[r²SCAN+D3(BJ)-ATM] Nb2Se3 (niobium selenide) [No. 11], (010) surface plane, 6.9 Å thin film: WF = 4.91 eV
[revPBE] indium metal(0001) surface [No. 194], 13.8 Å thin film: WF = 3.71 eV [observed: In (I4/mmm): work function 4 eV]
[DFT-PBEsol] rock-salt manganous oxide(001) surface, 8.7 Å thin film (remark: not the ground state): WF = 3.16 eV
[DFT-PBEsol] TiNbCN [P4/mmm], (110) surface, 4.4 Å film: WF = 3.13 eV
[DFT-PBEsol] Co2Ni2Cu, (001) film, about 12 Å thick (on the ordered crystal's own axes), with Pt for the outermost Co: WF = 5.49 eV
[DFT (LDA)] SbGaSe2Te [No. 12], isolated sheet, 1-layer-thick film: WF = 5.40 eV
[vdW-DF2] B2CTe [No. 156], isolated sheet, thickness of 3 layers (remark: doubtful): WF = 2.74 eV
[PBE+D3(BJ)] rock-salt aluminium arsenide(001) surface, 13.1 Å thin film: WF = 4.69 eV
[PW91] WGeSi(110) surface [No. 107], 4.6 Å thin film: WF = 4.54 eV
[DFT-PBEsol] Ta3NbC4 (tantalum niobium carbide) [No. 12], (010) surface plane, 7.9 Å thin film: WF = 4.05 eV
[DFT (LDA)] HfVSe4 (hafnium vanadium selenide) [No. 10], isolated sheet, thickness of 2 layers: WF = 5.57 eV
[DFT-PBEsol] ZrC, (110) film, about 8 Å thick, with Nb for the outermost Zr: WF = 4.29 eV
[DFT-PBEsol] LiSc2Pt [Fm-3m], (110) surface, 9.2 Å film: WF = 3.79 eV
[DFT-PBE] MoPt2-type VPt2 [Immm], (010) surface, 5.7 Å film: WF = 4.65 eV
[optB88-vdW] CoAl4 [I4/m], (001) surface, 7.5 Å film: WF = 3.98 eV
[revPBE] copper(110) surface, 6.3 Å thin film: WF = 3.95 eV [observed: work function 4.5 eV (single crystal, (110) face, angle-resolved photoemission)]
[DFT-PBE] PdPtTe2 (palladium platinum telluride) [No. 164], (11-20) surface plane, 6.3 Å thin film: WF = 4.64 eV
[DFT-r2SCAN] C49 TiSi2 [Cmcm], (001) surface, 8.8 Å film: WF = 4.59 eV [observed: TiSi2 (Fddd): work function 4.53 eV (photoemission in ultrahigh vacuum)]
[DFT-PBEsol] Nb-W compound NbW [No. 65], (100) surface plane, 8.0 Å thin film: WF = 3.98 eV
[rev-vdW-DF2] NbSnSe2Te2 [No. 10], isolated sheet, 1-layer-thick film: WF = 5.37 eV
[DFT-PBEsol] VReSi4 (vanadium rhenium silicide), (100)-oriented slab, ~8 Å thick ({001} of the parent tetragonal lattice), outermost Si replaced by Ge: WF = 4.50 eV
[DFT-PBE] Sc-Hf-Co compound ScHfCo2 [No. 225], (110) surface plane, 6.7 Å thin film: WF = 3.99 eV
[DFT-PBE] nickel monoarsenide, (11-20)-oriented slab, approximately 7 Å thick: WF = 4.89 eV
[DFT-PBEsol] Sr-Ca compound SrCa [No. 123], (101) surface plane, 13.4 Å thin film: WF = 2.72 eV
[DFT-PBE] TaNbC2 [C2/m], (100) surface, 9.0 Å film: WF = 3.50 eV
[DFT-r2SCAN] 4H-niobium(IV) selenide, isolated sheet, 1-layer-thick film: WF = 5.70 eV [observed: NbSe2 (P63/mmc): work function 5.9 eV]
[DFT (LDA)] Ni-Pt compound NiPt [No. 166], (10-10) surface plane, 3.8 Å thin film: WF = 5.62 eV
[DFT-PBEsol] beta-molybdenum monoboride(001) surface [No. 63], 9.2 Å thin film: WF = 4.40 eV
[DFT-PBEsol] Hf2CN [R-3m], (11-20) surface, 6.4 Å film: WF = 3.46 eV
[DFT-r2SCAN] Ru-Co-Ni-Al compound Ru4CoNiAl6 [No. 65], (010) surface plane, 6.2 Å thin film (remark: doubtful): WF = 4.82 eV
[DFT-r2SCAN] TaVN2 (tantalum vanadium nitride) [No. 44], (100) surface plane, 4.3 Å thin film: WF = 4.05 eV
[r²SCAN+SOC] rock-salt HfC [Fm-3m], (001) surface, 13.9 Å film: WF = 4.08 eV [observed: HfC (Fm-3m): work function 3.4 eV]